crystal; symmetry; case; functional; volume per atom [Å³ per atom]; experimental value
CuC2NH2Br; P-1; -1.2% biaxial strain in the (010) plane; rev-vdW-DF2; 14; unstrained CuC2NH2Br (P-1): volume 13.89 Å³/atom (120 K, diffraction)
TaMoPtNi; Pmmm; -; DFT-PBEsol; 14; -
CaScS2; P4/mmm, tetragonal; -; TM; 20; -
LaRh3Ga2; P6/mmm, hexagonal; -; DFT (r2SCAN); 17; -
cubic ZrAl3; -; pressure: 12 GPa; SevenNet-0 (machine-learned potential); 16; ZrAl3 (I4/mmm) at ambient pressure: volume 17.28 Å³/atom (diffraction)
SnPbSeTe; P4/nmm, tetragonal; -; rVV10; 32; -
LaYGaZn; F-43m, cubic; -; PET-OMAD-S (machine-learned potential); 24; -
Rb2Li2SiO4; C2/m; -; MACE-MPA-0 (machine-learned potential); 12; -
SrCaHf2N4; P4mm, tetragonal; -; vdW-DF2; 17; -
Ta3MoGeP3; Amm2, orthorhombic; -; DFT (r2SCAN); 16; -
Mo2TaSi3; Amm2, orthorhombic; -; WC; 15; -
Ge6Se2Te3S; C2, monoclinic; -; DFT-PBEsol; 24; -